Computed values

| Formula | Space group | System | Theory | Remark | B_0 [GPa] | expt. |
|---|---|---|---|---|---|---|
| PbSrSn2O6 | P4/mmm | - | SevenNet-0 (machine-learned potential) | - | 144 | - |
| In6N3P2As | P3m1 | - | MACE-MPA-0 (machine-learned potential) | - | 75 | - |
| ZrPI | P3m1 | - | PET-MAD-S 1.6+D3(BJ) (machine-learned potential) | - | 32 | - |
| YGa3N4 | Pm-3m | lattice fixed to that of YSc3N4 | r2SCAN | - | 116 | - |
| In4Te2SeS | P3m1 | - | SevenNet-l3i5+D3(BJ) (machine-learned potential) | - | 28 | - |
| AlB2N2P | P3m1 | - | PBEsol | - | 213 | - |
| bismuth vanadate (BiVO4) | Cmmm | - | PET-OMAD-S (machine-learned potential) | - | 158 | BiVO4 (C2/c): bulk modulus = 150 GPa |
| Fe2Rh3In | P-3m1 | - | PET-OMat-S (machine-learned potential) | - | 166 | - |
| ScCuOSe | Pmm2 | - | PBE | - | 83 | - |
| TaSiC2 | R3m | - | MACE-MPA-0 (machine-learned potential) | - | 166 | - |
| TaSi7C8 | R3m | - | PET-OMat-S (machine-learned potential) | - | 204 | - |
| fcc cobalt | - | - | MEAM (force field) | - | 195 | bulk modulus = 182 GPa (300 K) |
| NaPtGe3 | I4mm | - | PET-OMat-S (machine-learned potential) | - | 65 | - |
| Sc2Ti2O7 | Fd-3m | - | MACE-MPA-0 (machine-learned potential) | - | 192 | - |
| Sc3In2N5 | R-3m | - | PET-OMat-S (machine-learned potential) | - | 177 | - |
| magnesite (MgCO3) | R-3c | - | PBEsol | - | 111 | bulk modulus = 107 GPa (calcite structure, powder, 300 K, high-pressure energy-dispersive XRD) |
| Al2InGaS6 | P-6m2 | - | MACE-MPA-0 (machine-learned potential) | - | 80 | - |
| Mg2SiGeO6 | R3 | - | MACE-MPA-0 (machine-learned potential) | - | 180 | - |
| lanthanum arsenide (LaAs) | Fm-3m | lattice fixed to that of LaSb | PBE+D4 | - | 34 | - |
| rock-salt yttrium nitride | - | - | PBEsol | - | 172 | - |
| Ba2ZrRuO6 | Fm-3m | - | SevenNet-l3i5 (machine-learned potential) | - | 156 | - |
| AgTl | P4/mmm | on the lattice of AgCd | PET-OMat-S (machine-learned potential) | doubtful: it relaxed to a cell whose proportions differ from the given one's by over 8% | 106 | - |
| Sc3Si2Cl | P-3m1 | - | PET-OMAD-S (machine-learned potential) | - | 61 | - |
| PbGeMoO6 | P312 | - | PBE | - | 95 | - |